DFT results

When a (010)-oriented surface of orthorhombic TiTaAl4 (space group #38) (5.9 Å slab) is calculated with PBE, the density of states within about 0.2 eV of the Fermi level is 0.637 states/eV per atom.
We ran LDA on a (11-20)-oriented surface of trigonal CSi3 (space group #156) (6.8 Å slab) and found that its ionization potential is 4.79 eV.
We ran LDA on trigonal SrCa2Hg3 (space group #164) (remark: doubtful: it includes the strain energy of another functional's geometry) and found that its energy of mixing from SrHg and CaHg in the Pm-3m structure is 13.76 meV/atom.
When a (100)-oriented surface of tetragonal nickel disilicide (space group #140) (11.0 Å slab) is calculated with PBE, the work function is 4.92 eV. Experimentally, NiSi2 (Fm-3m) has a work function of 5.03 eV.
When triclinic Sr6Si4Sb7Se (space group #1) (dopants on nearby sites) is calculated with r2SCAN (remark: doubtful: the reference from which the result counts may be unsound), the interaction energy of the pair (negative for attraction) is 0.728 eV.
We ran PBEsol on a (001)-oriented surface of CrB-type calcium monosilicide (space group #63) (9.7 Å slab) and found that its mean distance to the nearest neighbour is 2.725 Å, its distance between the film's outermost nuclei is 8.172 Å and its shortest distance between two atoms is 2.363 Å.
When V substituting for Ta in TaP (space group I41md) (1 in 18) is calculated with PET-MAD-S 1.6 (machine-learned potential), the substitution energy is 0.29 eV.
When a Ba-for-Lu substitution (BaLu) in trigonal LuYO3 (space group #156) (+1% (0001) epitaxial strain, dopant fraction 1/6) is calculated with PET-OMat-S+D3(BJ) (machine-learned potential), the substitution energy is 5.20 eV.
We ran PBEsol on a neutral Se antisite on the Ga site (SeGa) (next to 1 Al, 2 S and 1 Se) in a sheet of AlGa5Se3S3 (36-atom simulation cell) and found that its height between the outermost atoms is 3.816 Å, its mean outward shift of the defect site's first shell of neighbours is 0.193 Å and its largest shift of a host atom is 0.619 Å.
We ran PBEsol on the (010) surface of Ge2STe (space group Cm) (13.9 Å film) and found that its mean distance to the nearest neighbour is 2.535 Å, its distance between the film's outermost nuclei is 12.18 Å and its shortest distance between two atoms is 2.338 Å.
When a neutral Mo antisite on the W site (MoW) in trigonal WMo3S7Se (space group #156) (48-atom supercell, elemental reference states) is calculated with SevenNet-0+D3(BJ) (machine-learned potential), the formation energy is -0.05 eV.
We ran HSE06@PBE on a (10-10)-oriented surface of wurtzite gallium phosphide (space group #186) (13.5 Å slab) and found that its ionization potential is 5.67 eV. Experimentally, GaP (F-43m) has an ionisation energy of 5.86 eV.
We ran PBE on the (11-20) surface of Cs2O (space group R-3m) (12.8 Å film) and found that its calculated smallest direct gap is 0.604 eV. Experimentally, bulk Cs2O (R-3m) has a smallest direct gap of 2.2 eV (powder, 4.2 K, optical absorption).
When the (110) surface of MgO (space group F-43m) (6.4 Å film) is calculated with LDA, the ionization potential is 5.88 eV. As measured, MgO (Fm-3m) has an ionisation energy of 9.1 eV (UPS).
When trigonal Al6As5P (space group #157) is calculated with PBE, the volume is 23.0 Å³/atom.
We ran HSE06 on a (11-20)-oriented surface of rhombohedral SnGe4STe4 (space group #160) (8.4 Å slab) and found that its electron affinity is 3.85 eV.